With PET-MAD-S 1.6+D3(BJ) (machine-learned potential), we obtain for rhombohedral BaTiO3 (+1% biaxial strain in the (0001) plane) an atomic volume of 13.1 Å^3/atom. Experiment gives unstrained BaTiO3 (R3m) a volume of 12.83 Å³/atom (diffraction).
With PET-OMat-S (machine-learned potential), we obtain for tetragonal VWO5 [I4mm, #107] an atomic volume of 17.5 Å^3/atom.
Calculations on trigonal ordered In0.75Ga0.25N [P3m1, #156] with DFT-PBE yield an atomic volume of 15.0 Å^3/atom.
With DFT-PBE, we obtain for tetragonal KInF4 [I4/mcm, #140] an atomic volume of 15.1 Å^3/atom.
With PET-OMat-S (machine-learned potential), we obtain for stannite Cu2FeSnS4 (+1.5% uniaxial strain along [110]) an atomic volume of 20.1 Å^3/atom. Experimentally, unstrained Cu2FeSnS4 (I-42m) has a volume of 19.91 Å³/atom (diffraction).
Calculations on trigonal PbGeCO [P3m1, #156] with r²SCAN+rVV10 yield an atomic volume of 16.3 Å^3/atom.
Calculations on tetragonal SrZr3O6 [P4/mmm, #123] with DFT-PBEsol yield an atomic volume of 13.7 Å^3/atom.
Calculations on rhombohedral ordered Cs0.5K0.5Cl [R-3m, #166] (at 2 GPa) with DFT-PBEsol yield an atomic volume of 32.2 Å^3/atom.